Calculated properties

At the DFT-r2SCAN level, TaNb₂B₄ [Immm] shows a cell volume per atom of 10.4 Å^3/atom. At the DFT-r2SCAN level, Fe₄GaAl₃ [P4/mmm] shows a cell volume per atom of 12.8 Å^3/atom. According to DFT-r2SCAN, Sc₂ZrCo₉ [R3̄m] has a cell volume per atom of 13.2 Å^3/atom. According to r2SCAN+rVV10, Ba₃Ge₂Sb₄ [P2₁/c] has a cell volume per atom of 36.4 Å^3/atom. At the HSEsol level, BaLaCuTe₃ [Pnma] shows a cell volume per atom of 32.6 Å^3/atom. Measurements on it find a volume of 32.60 Å³/atom (diffraction). At the DFT-r2SCAN level, K₂Pb₂Ti₂O₇ [P3̄] shows a cell volume per atom of 18.8 Å^3/atom. According to r2SCAN+rVV10, Dy3Mg8 [R-3m] has a cell volume per atom of 24.5 Å^3/atom. At the r2SCAN+rVV10 level, ZnIn₂SnP₄ [I4̄2m] shows a cell volume per atom of 23.9 Å^3/atom. According to DFT-r2SCAN, TiCrC₂ [P6₃/mmc] has a cell volume per atom of 9.1 Å^3/atom. According to DFT-r2SCAN, Mg₂MnPd₆ [P4₂/mnm] has a cell volume per atom of 15.2 Å^3/atom. According to DFT-r2SCAN, Ca₃IrO₆ [P2₁/c] has a cell volume per atom of 12.8 Å^3/atom. According to r2SCAN+rVV10, CsTeSe₃ [P2₁/c] has a cell volume per atom of 33.6 Å^3/atom. According to DFT-r2SCAN, Sc₂Ga₂S [R3̄m] has a cell volume per atom of 20.2 Å^3/atom. According to DFT-r2SCAN, PrGeH [Cmcm] has a cell volume per atom of 17.8 Å^3/atom. At the DFT-r2SCAN level, La₉Co₂Pb₃ [P3̄m1] shows a cell volume per atom of 31.1 Å^3/atom. According to DFT-r2SCAN, Y4AsS3 [Pm-3m] has a cell volume per atom of 22.1 Å^3/atom.